Simulation summary

compound; space group; system; experiment; method; remark; result
trigonal Mo₃WS₄Se₄; P3m1; uniaxially strained by -3% along [112̄0]; -; PBE+D3(BJ); -; "strain energy 11.52 meV atom⁻¹; σ_uniaxial (tensile > 0) -6.808 GPa"
orthorhombic CrNa₂SiO₅; Pmmn; -; -; DFT-r2SCAN; -; total magnetic moment per atom 0.22 μB per atom
monoclinic NbTaAl₂O₈; Cm; -; -; MACE-MPA-0+D3(BJ) (machine-learned potential); -; "G_VRH 73.60 GPa; modulus of elasticity (Hill average) 193.3 GPa; polycrystalline Poisson's ratio ν (Hill average) 0.314; isotropic aggregate V_P 7.197 km s⁻¹; transverse sound velocity v_t of the polycrystalline aggregate 3.751 km s⁻¹; θ_D^el 544.9 K"
trigonal ordered Ga₀.₅Al₀.₅Sb; P3m1; -; -; DFT-PBE; -; B_0 47 GPa
trigonal SnSi₂C₃; P3m1; -; -; MACE-MPA-0 (machine-learned potential); -; "G_VRH 107.3 GPa; modulus of elasticity (Hill average) 266.7 GPa; single-crystal elastic constant C11 319.1 GPa; single-crystal elastic constant C12 83.75 GPa; single-crystal elastic constant C13 88.38 GPa; single-crystal elastic constant C33 409.3 GPa"
orthorhombic CrZnLi₂F₇; Ima2; -; -; PBE+U; -; ΔH_f -2.96 eV/atom
3R-MoSSe; R3m; -1% (0001) biaxial strain; -; HSE06@PBE; -; calculated smallest valence-to-conduction band gap at the same k-point 2.305 eV
rhombohedral HfFe₂BaO₆; R3; -; -; PBE+U; -; largest single-site spin moment (m_max) 4.010 μB
LuSbO3; R-3; -; -; HSE06@PBE; -; calculated smallest valence-to-conduction band gap at the same k-point 4.552 eV
rhombohedral TiNb₂Hf₂C₅; R3m; -; -; DFT-PBEsol; -; average DOS within approximately ±0.2 eV of the Fermi level 0.295 states/eV per atom
Na4Cd2CS2; P4/mmm; -; -; DFT-r2SCAN; -; average DOS within approximately ±0.2 eV of the Fermi level 0.397 states/eV per atom
cubic AgNa₃O; Pm3̄m; -2.4% (001) biaxial strain; -; DFT (LDA); -; "strain energy 6.019 meV atom⁻¹; ⟨σ_∥⟩ (tension positive) -2.253 GPa"
rhombohedral SnHf; R3̄m; -; SnHf (P213): volume 21.88 Å³/atom (diffraction); MACE-MPA-0 (machine-learned potential); -; cell volume per atom 22.5 Å³/atom
hexagonal Ir₂Co₃Cr₃; P6̄m2; -; -; RPBE; doubtful: it includes the strain energy of another functional's geometry; ΔH_f 0.04 eV/atom
Fe4CoPtNi2; P4/mmm; -; -; WC; -; "average DOS within approximately ±0.2 eV of the Fermi level 0.941 states/eV per atom; spin polarisation of the electronic states near the Fermi level -18.58 %; largest single-site spin moment (m_max) 2.593 μB"
rhombohedral AuCsC₂N₂; R3̄; -; -; DFT-r2SCAN; -; electron effective mass m* 0.75 m₀
rhombohedral GaScO₃; R3c; -; -; HSEsol; -; calculated E_g 5.21 eV
TiSn2GeO8; P-1; -; -; MS2; -; calculated smallest valence-to-conduction band gap at the same k-point 2.582 eV
Sb₂Te₃; -; sheet, biaxial in-plane strain ε = -1.5%; -; PBE+D3(BJ); -; "strain energy 3.962 meV atom⁻¹; average in-plane stress (tensile positive) -1.282 N/m"
Pb3HfNb2O9; Cmmm; -; -; DFT-r2SCAN; -; average DOS within approximately ±0.4 eV of the Fermi level 0.305 states/eV per atom
NiMo; Pm-3m; -; -; MACE-MPA-0 (machine-learned potential); -; cell volume per atom 13.4 Å³/atom
tetragonal MoTa; P4/nmm; -; -; DFT-PBEsol; -; "average DOS within approximately ±0.2 eV of the Fermi level 0.602 states/eV per atom; mean magnitude of the group velocity on the Fermi surface 7.080 10⁵ m/s"
tetragonal MoTi₂VSi₈; P4/mmm; -; -; DFT-r2SCAN; -; calculated E_g 0.00 eV
tetragonal SnPbRb₂F₆; P4/mmm; -; -; DFT-r2SCAN; -; "theoretical density 4.753 g/cm³; mean NN distance 2.544 angstrom; length of lattice vector a 4.748 angstrom; unit cell dimension c 9.467 angstrom; ⟨d⟩ from the Rb site to its 12 NNs 3.354 angstrom"